First-principles data

With r²SCAN+U, we obtain for Cu$_2$K$_4$O$_3$ (P$\bar{1}$, #2) a compression modulus of 29 GPa. With r²SCAN+rVV10, we obtain for tin monoxide (P2$_1$3, #198) a compression modulus of 46 GPa. When SnO (P4/nmm) is measured, the bulk modulus is 35 GPa (powder, energy-dispersive X-ray diffraction under pressure). Calculations on In$_5$AsSe$_6$ (C2, #5) with r²SCAN+rVV10 yield a compression modulus of 31 GPa. With r²SCAN, we obtain for silver zinc tin sulfide (I$\bar{4}$2m, #121) a compression modulus of 62 GPa.